Simulation summary

* cubic Th3Pd3As4 in I-43d, #220: r2SCAN+rVV10 density 10.22 g/cm³, energy above competing phases -13 meV/atom, cohesive energy 5.70 eV/atom
* orthorhombic Na2PdH3 in Immm, #71: r2SCANh calculated band gap 0.0 eV
* chalcostibite copper antimony disulphide: HSE06 hybrid DFT calculated band gap 1.6 eV [measured: optical gap 1.4 eV (taken as an indirect edge, at an unstated temperature, by diffuse reflectance, on a powder)]
* ZrCuAl in Imma: r2SCAN meta-GGA density 6.19 g/cm³, cohesive energy 4.85 eV/atom, states at Fermi level 0.51 per eV per atom
* rhombohedral copper(I) chromite in R-3m, #166: r2SCAN meta-GGA shear modulus 60 GPa, Young's modulus 161 GPa
* orthorhombic TiNiH in Pmma, #51: r2SCAN meta-GGA net moment 0.3 μB per atom
* CuVF8 in P-1: r2SCAN+U net moment 0.0 μB per atom
* orthorhombic Bi2NbBr2 in Immm, #71: DFT (PBE) volume 37 Å³ per atom
* hexagonal TaCo3BeB in P6/mmm, #191: r2SCAN meta-GGA net moment 0.0 μB per atom
* ScAl2SbTe6 in Pm: r2SCAN+D3 volume 32 Å³ per atom
* PF5 in P63/mmc: r2SCAN+D3 density 2.70 g/cm³
* tetragonal FeTiTaO6 in P42nm, #102: DFT (PBE) density 6.30 g/cm³, energy above competing phases 53 meV/atom, cohesive energy 6.54 eV/atom
* orthorhombic manganous oxide in Iba2, #45: r2SCAN+U density 4.23 g/cm³, energy above competing phases 61 meV/atom [measured: MnO (manganosite, Fm-3m): density 5.4 g/cm³]
* KOsO3 in Fd-3m: r2SCAN meta-GGA net moment 0.0 μB per atom
* cubic Ca2AlSbO6 in Fm-3m, #225: DFT (PBE) bulk modulus 162 GPa
* rhombohedral Na3Y3Po2Se4 in R3m, #160: r2SCAN+rVV10 volume 28 Å³ per atom
* rhombohedral GdYIr3Ga in R3m, #160: r2SCAN meta-GGA bulk modulus 173 GPa, shear modulus 65 GPa, Young's modulus 174 GPa
* trigonal HfZrI6 in P31m, #157: HSE06 hybrid DFT calculated band gap 1.1 eV
* orthorhombic YSnGe in Cmcm, #63: r2SCAN meta-GGA net moment 0.0 μB per atom
* SrCa2F6 in P-3m1: r2SCAN0 calculated least direct gap 10.59 eV, density 3.67 g/cm³, energy above competing phases 13 meV/atom
* monoclinic Ba(N3)Cl in P21/m, #11: r2SCAN+rVV10 energy of formation -1.1 eV per atom
* orthorhombic Tl2Cu3Pd2PtO8 in Pmm2, #25: r2SCAN+rVV10 spin polarisation of a current along its best direction 0.0 %, largest altermagnetic splitting 0.00 eV, mean altermagnetic splitting 0.000 eV
* monoclinic LiAu2I3 in C2/m, #12: r2SCAN+rVV10 density 6.61 g/cm³, cohesive energy 2.71 eV/atom
* cubic TlPdF3 in Pm-3m, #221: r2SCAN linear response magnon bandwidth by linear response 356 meV, Curie-Weiss temperature by linear response -985 K, magnon speed by linear response 134.8 km/s